| Crystal | Space group | Case | Functional | Result | measured |
|---|---|---|---|---|---|
| Co2C | Pnnm | (100) surface, 8.6 Å film | PBEsol | work function 4.66 eV | - |
| Nb2CN(11-20) surface | P3m1, No. 156 | 6.5-Å-thick slab | r2SCAN | work function 3.71 eV | - |
| Al8Cu3Ir | C222, No. 21 | Zn_Al (next to 11 Al, 2 Cu and 2 Ir), with 12.5% zinc | PBEsol | density of states within about 0.4 eV of the Fermi level 0.384 states/eV per atom | - |
| K2MoO4 | C2/m | - | r2SCAN | volume 18.1 Å³/atom | volume 18.21 Å³/atom (diffraction) |